crystal, space group, functional, longitudinal speed of sound [km/s], transverse speed of sound [km/s], Debye temperature [K], measured
FeGa3, P42/mnm, LAK, 5.57, 3.38, 437, "Debye temperature = 382 K (single crystal, calorimetric, T^3 term of heat capacity below 3 K)"
paraelectric CsH2PO4, -, optB88-vdW, 3.52, 1.87, 246, -